Heusler Ru2MnGe: theory against experiment

### Lattice constant a
| source | value | notes |
|---|---|---|
| measured | 5.985 Å | powder |
| MS2 | 5.936 Å | calculated |
| r²SCAN | 5.972 Å | calculated |
| PBE0 | 5.976 Å | calculated |
| LAK | 6.061 Å | calculated |
| vdW-DF3-opt2 | 5.963 Å | calculated |
| r2SCAN0 | 5.965 Å | calculated |
| B3LYP | 6.055 Å | calculated |
| rev-vdW-DF2 | 5.969 Å | calculated |
| PBEsol | 5.928 Å | calculated |
| HSEsol | 5.927 Å | calculated |
| HSE06 | 5.977 Å | calculated |
| LDA | 5.881 Å | calculated |
| AM05 | 5.918 Å | calculated |
| PBE | 6.001 Å | calculated |